Calculated properties

r2SCAN+rVV10 predicts that Sr3ZnS4 [R3m] has a volume of 25.8 Å³ per atom.

r²SCAN gives BaThO3 [I4/mcm] a volume of 18.4 Å³ per atom. As measured, BaThO3 (Pm-3m) has a volume of 17.98 Å³/atom (diffraction).

r²SCAN gives KMn2FeS4 [P2/c] a volume of 25.8 Å³ per atom.

r²SCAN predicts that NiSn [P63/mmc] has a bulk modulus of 126 GPa.

r2SCAN+rVV10 gives potassium beryllium fluoroborate [R32] a mean linear thermal expansion at 300 K in the full quasi-harmonic approximation by r2SCAN of 29.4 10⁻⁶/K and a share of the positive part of the expansion at 300 K that modes with a negative Grüneisen parameter cancel, by r2SCAN of 1 %.

r²SCAN predicts that NbOs2Ir [Cmcm] (NSP calculation) has a density of 18.61 g/cm³, a cohesive energy of 7.76 eV/atom and a states at Fermi level of 0.69 per eV per atom.

r2SCAN+rVV10 predicts that K2HgSnSe4 [I-42m] has a density of 5.28 g/cm³, an energy above competing phases of -27 meV/atom and a cohesive energy of 2.99 eV/atom. Experiment gives K2HgSnSe4 (tetragonal) a density of 5.237 g/cm³ (203 K, X-ray density).

HSE gives Cs3Sc2Br9 [R3m] a calculated band gap of 4.22 eV.

GGA-PBEsol gives Pb7Te6I2 [P-1] a density of 7.63 g/cm³.

r2SCAN+U predicts that La2YCrO6 [P21/c] has a largest atomic moment of 2.44 μB, a magnetisation of 0.00 T and a lead of parallel spins over the best other order of -2 meV per magnetic atom.

r²SCAN predicts that LiAgZnF6 [P-31c] has a density of 4.79 g/cm³ and a cohesive energy of 3.33 eV/atom.

PBE0 predicts that CsBiF6 [R-3] has a volume of 20.5 Å³ per atom. In experiments on it, the volume is 18.78 Å³/atom (diffraction).

r2SCAN+rVV10 gives Cs2AgCoBr6 [I4/mmm] a density of 5.09 g/cm³, an energy above competing phases of 27 meV/atom, a cohesive energy of 3.01 eV/atom and a states at Fermi level of 0.11 per eV per atom.

r²SCAN gives Ti2Nb3Re2Cu [P4/mmm] a density of 10.57 g/cm³, a cohesive energy of 6.20 eV/atom and a states at Fermi level of 0.73 per eV per atom.

r2SCAN+rVV10 predicts that Cs3MnBr5 [Cmcm] has a density of 4.44 g/cm³, an energy above competing phases of 53 meV/atom and a cohesive energy of 3.23 eV/atom. In the lab, Cs3MnBr5 (Cs3CoCl5 type, I4/mcm) shows a density of 3.95 g/cm³ (X-ray density, X-ray powder diffraction).

r2SCAN+rVV10 predicts that AgIn3SnP4 [R3m] has a volume of 25.2 Å³ per atom.

r2SCAN+U gives KAgCrO4 [P1] (NSP calculation) a volume of 16.3 Å³ per atom.

r²SCAN gives K3MnSbCO3 [P21] a volume of 21.7 Å³ per atom.

r²SCAN predicts that Sr3NiPtO6 [R-3c] has a largest atomic moment of 1.63 μB, a magnetisation of 0.00 T and a lead of parallel spins over the best other order of -1 meV per magnetic atom.

r²SCAN gives Fe3Cr3S8 [R-3m] a calculated band gap of 0.00 eV.

r²SCAN gives CePtSi [I41md] a volume of 21.4 Å³ per atom.

r2SCAN+U gives LiGaVO4 [C2/c] a formation energy of -2.32 eV per atom.

r²SCAN gives FeNiH [P4/mmm] a net magnetic moment of 1.15 μB per atom.

r²SCAN gives CsPt3Pb [Pmmn] a net magnetic moment of 0.00 μB per atom.